Simulation summary

Compound; Symmetry; Method; ΔHf [eV/atom]; experiment
RbAcS2; R-3m; HSE; -2.07; -
lithium beryllium vanadium oxide LiBeVO4; I-4, No. 82; r²SCAN; -2.65; -
cesium lithium manganese antimonide CsLi3Mn4Sb4; I4mm, No. 107; r²SCAN+rVV10; -0.48; -
pyrite-type RuS2; Pa-3; r²SCAN; -0.70; formation enthalpy = -206 kJ/mol
MgCO3; R32; optB86b-vdW; -2.11; MgCO3 (R-3c): formation enthalpy = -2.272 eV/atom (298 K)
hauerite (MnS2); Pa-3, No. 205; r²SCAN; -0.72; formation enthalpy = -223.8 kJ/mol (hauerite, 298 K)
rubidium manganese fluoride RbMnF4; P2_1/c, No. 14; r²SCAN+U; -2.95; -
CoF2; Fm-3m; r²SCAN+U; -2.33; CoF2 (tetragonal, P42/mnm): formation enthalpy = -671.5 kJ/mol (298 K)